First-principles data

HSE06@PBE run on GaBAsSb (space group R3m), +2.4% biaxial strain in the (0001) plane finished: calculated direct band gap = 1.179 eV
non-SCC DFTB (tight binding) run on cubic BN (boron nitride) (space group F-43m), under biaxial strain of +2% in the (111) plane, other dimensions fixed finished: calculated direct band gap = 8.381 eV [expt.: BN (hexagonal (layered), P63/mmc): smallest direct gap 6.42 eV (film, 300 K, photocurrent excitation spectroscopy)]
HSE06@PBE run on tetragonal CaC2 (calcium carbide) (space group I4/mmm), external pressure of 15 GPa finished: calculated direct band gap = 3.092 eV
PBE+D3(BJ) run on berndtite (tin disulfide) (space group P-3m1), external pressure of 3 GPa finished: calculated direct band gap = 1.511 eV [expt.: SnS2 (CdI2 type, P-3m1) at ambient pressure: smallest direct gap 2.88 eV (single crystal, forbidden direct transitions, optical absorption)]